Calculated properties

| Formula | Symmetry | Case | Functional | Remark | Result | measured |
|---|---|---|---|---|---|---|
| HfMoCSi | R3m | - | revTPSS | - | volume per atom 14 Å³ per atom | - |
| WSe2 | - | atomically thin sheet, +0.5% biaxial strain in its plane | r²SCAN+rVV10 | - | m_e* 0.32 m₀ | - |
| BiPTa2O4Se4 | Cm | - | PW91 | doubtful: it includes the strain energy of another functional's geometry | formation energy from the elements -1.3 eV per atom | - |
| Cs2LiSbBr6 | Amm2 | - | PET-MAD-S 1.6 (machine-learned potential) | - | bulk modulus K 13 GPa | - |
| Sc2GaN3 | I4/mmm | - | GGA-PBEsol | - | lowest zone-center optical phonon frequency (negative if imaginary) 55.59 cm⁻¹ | - |
| Mn2Ir3Pt3B2 | P4mm | - | MACE-MPA-0 (machine-learned potential) | - | c44 17.10 GPa | - |
| ZrPd4AuZn2 | R-3m | at 5 GPa | r2SCAN meta-GGA | - | electronic DOS in a window of about ±0.2 eV centered on the Fermi energy 0.513 states/eV per atom | - |
| LaYRu4Sb4 | C2/m | - | GGA-PBEsol | - | electronic DOS in a window of about ±0.2 eV centered on the Fermi energy 0.499 states/eV per atom | - |
| Ta5V2C6Si | R3m | - | SCAN | doubtful: it includes the strain energy of another functional's geometry | formation energy from the elements -0.5 eV per atom | - |
| AsTaBr8 | P2/m | - | PBE+D3(BJ) | - | formation energy from the elements -0.8 eV per atom | - |
| Ag2Al3 | P-3m1 | - | GGA-PBEsol | - | electronic DOS in a window of about ±0.2 eV centered on the Fermi energy 0.320 states/eV per atom | - |
| CrMnPAs | P3m1 | - | GGA-PBEsol | - | volume per atom 14 Å³ per atom | - |
| Ti2CoCu | P4/mmm | - | r2SCAN meta-GGA | - | electronic DOS in a window of about ±0.2 eV centered on the Fermi energy 0.689 states/eV per atom; mean Fermi speed 3.301 10⁵ m/s; maximum local spin moment 1.346 μ_B | - |
| hexagonal close-packed Ru | - | - | EAM (force field) | - | c44 199.8 GPa; polycrystalline Poisson's ratio ν (Hill average) 0.316; aggregate compressional wave velocity V_P 7.610 km s⁻¹; transverse wave speed c_T in a polycrystalline solid 3.946 km s⁻¹; θ_D from elastic constants 551.1 K | C44 = 180.6 GPa (hcp), Poisson's ratio = 0.25 (hcp), longitudinal speed of sound = 6530 m/s (hcp, 293 K), transverse speed of sound = 3668 m/s (polycrystal, 293 K), Debye temperature = 600 K (hexagonal, approximate) |
| SrSn2Si2 | P-3m1 | +2.25% uniaxial strain along [0001] | r2SCAN meta-GGA | doubtful | electronic DOS in a window of about ±0.2 eV centered on the Fermi energy 0.251 states/eV per atom | - |
| TaSnS3Se | - | sheet, +2% biaxial strain in its plane | GGA-PBEsol | doubtful | work function 5.4 eV | - |
| 3R-NbSe2 | - | -4.5% biaxial strain in the (0001) plane, other dimensions held | GFN1-xTB (tight binding) | - | electronic DOS in a window of about ±0.2 eV centered on the Fermi energy 1.344 states/eV per atom; mean Fermi speed 1.560 10⁵ m/s; energy difference ΔE with respect to the unstrained lattice 29.18 meV atom⁻¹; mean biaxial stress (tension positive) -6.796 GPa | - |
| Ge8STe7 | Pmmm | - | PET-OMAD-S (machine-learned potential) | without LO-TO splitting | highest optical phonon frequency at Γ 172 cm⁻¹ | - |
| CoSi | Fm-3m | - | DFT-LDA | - | electronic DOS in a window of about ±0.2 eV centered on the Fermi energy 0.721 states/eV per atom; mean Fermi speed 4.434 10⁵ m/s | - |
| ScAlN2 | R3m | +0.75% biaxial strain in the (10-10) plane | GGA-PBEsol | - | lowest zone-center optical phonon frequency (negative if imaginary) 158.0 cm⁻¹; average high-frequency dielectric constant 6.016; polarization-averaged long-wavelength refractive index 2.453 | - |
| Na2AlBC2 | P-6m2 | - | GGA-PBEsol | - | ρ 2.391 g/cc; c 8.662 angstrom | - |
| InAlP2 | P3m1 | +1% biaxial strain in the (0001) plane, other dimensions held | PBE+D3 | - | energy difference ΔE with respect to the unstrained lattice 2.441 meV atom⁻¹; mean biaxial stress (tension positive) 1.673 GPa | - |
| galena (PbS) | Fm-3m | - | optB88-vdW | - | polycrystalline Poisson's ratio ν (Hill average) 0.271; aggregate compressional wave velocity V_P 3.671 km s⁻¹; transverse wave speed c_T in a polycrystalline solid 2.057 km s⁻¹; θ_D from elastic constants 226.2 K | Poisson's ratio = 0.27 (295 K, Voigt-Reuss-Hill average of measured elastic constants), longitudinal speed of sound = 3450 m/s, or 3.45 km/s (300 K, ultrasonic pulse-echo), transverse speed of sound = 1910 m/s (NaCl type), Debye temperature = 227 K (200 K, calorimetric) |
| GeTaNbO6 | P42nm | - | GGA-PBEsol | - | ρ 6.680 g/cc; nearest-neighbor distance averaged over all atoms 2.008 angstrom; a-axis length 4.814 angstrom; c 9.495 angstrom; mean distance d_avg of the 6 nearest atoms from the Ge site 2.236 angstrom | - |